- Ge3LuO9Rb3 [C222_1]: r2SCAN, of the electrons alone, at long wavelengths refractive index 1.635, birefringence 0.053
- sodium tetrachloropalladate(II) (Na2PdCl4) [P4/mmm]: r2SCAN, of the electrons alone, at long wavelengths refractive index 1.714, birefringence 0.180
- HfMg6O8 [Fm-3m]: r2SCAN, of the electrons alone, at long wavelengths refractive index 1.780, birefringence 0.000
- Mg2N3Nb [Cm]: r2SCAN, of the electrons alone, at long wavelengths refractive index 2.743, birefringence 0.477
- indium monosulfide (InS) [R-3m]: r2SCAN, of the electrons alone, at long wavelengths refractive index 3.330, birefringence 0.584
- Ga2O3 [Cc]: r2SCAN, of the electrons alone, at long wavelengths refractive index 1.771, birefringence 0.074 [measured: Ga2O3 (C2/m): refractive index 1.88 (single crystal, at 980 nm, higher of two values)]
- NaPSn [P6_3mc]: r2SCAN, of the electrons alone, at long wavelengths refractive index 2.995, birefringence 0.603
- F3RbSn [R3c]: r2SCAN, of the electrons alone, at long wavelengths refractive index 1.572, birefringence 0.007
- LiCdVO4 [Cmcm]: r2SCAN, of the electrons alone, at long wavelengths refractive index 1.954, birefringence 0.072
- magnesium sulphide (MgS) [P3m1]: r2SCAN, of the electrons alone, at long wavelengths refractive index 1.998, birefringence 0.014 [measured: MgS (Fm-3m): refractive index 2.271 (at 589 nm, 298 K)]
- LiMgSb2Y [P3m1]: r2SCAN, of the electrons alone, at long wavelengths refractive index 3.370, birefringence 0.105
- AsKS2 [Cc]: r2SCAN, of the electrons alone refractive index 2.084
- Ca2P2Zn [Cmc2_1]: r2SCAN, of the electrons alone refractive index 2.896, birefringence 0.056
- F20GaLu3Zr2 [Pmn2_1]: r2SCAN, of the electrons alone, at long wavelengths refractive index 1.440, birefringence 0.031
- CuLaSeTe [P2_1/m]: r2SCAN, of the electrons alone refractive index 3.173, birefringence 0.289
- F6GaLiRb2 [P4/mmm]: r2SCAN, of the electrons alone, at long wavelengths refractive index 1.472, birefringence 0.000
- Cs3NbO8 [I-42m]: r2SCAN, of the electrons alone, at long wavelengths refractive index 1.677, birefringence 0.002
- LuNa5O16W4 [C2/m]: r2SCAN, of the electrons alone, at long wavelengths refractive index 1.690, birefringence 0.096
- B2BiLuO6 [R-3]: r2SCAN, of the electrons alone, at long wavelengths refractive index 1.973, birefringence 0.111
- MoO6RbV [Cc]: r2SCAN, of the electrons alone, at long wavelengths refractive index 2.215, birefringence 0.152
- NaNdO6Ti2 [Pmc2_1]: r2SCAN, of the electrons alone, at long wavelengths refractive index 2.331, birefringence 0.042
- potassium perrhenate (KReO4) [I4_1/amd]: r2SCAN, of the electrons alone, at long wavelengths refractive index 1.534, birefringence 0.016 [measured: KReO4 (phase not stated): refractive index 1.643 (at 589 nm, tetragonal)]
- neodymium oxytungstate (Nd2WO6) [P2_12_12_1]: r2SCAN, of the electrons alone, at long wavelengths refractive index 2.088, birefringence 0.034
- AgPt(CN)3 [Cc]: r2SCAN, of the electrons alone, at long wavelengths refractive index 1.785, birefringence 0.161
- Y2BiPa3O12 [Cmmm]: r2SCAN, of the electrons alone, at long wavelengths refractive index 2.340, birefringence 0.050
- wurtzite boron nitride: r2SCAN, of the electrons alone, at long wavelengths refractive index 2.112, birefringence 0.037 [measured: BN (cubic, F-43m): refractive index 2.097 (at 712.5 nm, 300 K); BN (hexagonal layered (hBN), P63/mmc): size of the birefringence 0.9 (single crystal, at 250 nm, optically negative, imaging spectroscopic ellipsometry)]
- InK2Te4Tl [I-42m]: PBEsol, of the electrons alone refractive index 3.175, birefringence 0.684